DFT results

Compound & Symmetry & System & Functional & Remark & Result & experiment \\
\hline
Sr2HfZrO6 & P4/mbm & +2.4% biaxial strain in the (001) plane & PET-OMAD-S (machine-learned potential) & - & volume 14.1 Å³ per atom & - \\
Ag5PS4Cl2 & Amm2, no. 38 & +2.25% shear strain between [001] and [100] & PET-MAD-S 1.6 (machine-learned potential) & - & energy relative to the unstrained cell 0.405 meV/atom; shear stress 0.247 GPa & - \\
cadmium metaarsenate & P-31m, no. 162 & - & GGA-PBEsol & without LO-TO splitting & top optical phonon 723 cm⁻¹ & - \\
CoNi4Si10 & I4/m, no. 87 & +4.5% shear strain between [001] and [100] & r²SCAN & - & computed band gap 0.00 eV & - \\
InGa6AlN8 & Pm & - & r²SCAN & - & computed band gap 1.91 eV & - \\
ScTaO4 & Cmmm & - & GW (G0W0 from PBE) & - & computed band gap 3.94 eV & - \\
LaLuSi2O7 & C2, no. 5 & - & HSE06@PBE & - & computed band gap 6.70 eV & - \\
BaCuSeF & P4/nmm, no. 129 & - & LDA & without LO-TO splitting & top optical phonon 286 cm⁻¹ & - \\
BP & P63mc & on the lattice of BAs & GGA-PBEsol & - & computed smallest direct gap 2.392 eV & BP (F-43m): smallest direct gap 4.25 eV (film, photo- and electroreflectance) \\
ordered Cd0.75Mg0.25Se0.5Te0.5 & P3m1, no. 156 & - & GGA-PBE & - & volume 32.3 Å³ per atom & - \\
Ba2VTaO6 & P4/mmm, no. 123 & - & MACE-MPA-0 (machine-learned potential) & - & elastic constant C44 84.38 GPa & - \\
RbBiO3 & Pm-3m, no. 221 & -2.4% uniaxial strain along [110] & PET-OMat-S (machine-learned potential) & - & volume 16.1 Å³ per atom & - \\
CuCrO2 & C2/m & - & PET-OMat-S (machine-learned potential) & doubtful & volume 11.5 Å³ per atom & CuCrO2 (R-3m): volume 10.91 Å³/atom (diffraction) \\
ordered Hf0.5Zr0.5GeO4 & P422, no. 89 & +2.4% biaxial strain in the (001) plane & GGA-PBEsol & - & volume 10.5 Å³ per atom & - \\
CsLaNF & R3m, no. 160 & +3% uniaxial strain along [11-20] & CHGNet 0.3.0 (machine-learned potential) & - & volume 23.4 Å³ per atom & - \\
Be2SbI & P3m1, no. 156 & - & GW (G0W0 from PBE) & - & computed band gap 1.16 eV & - \\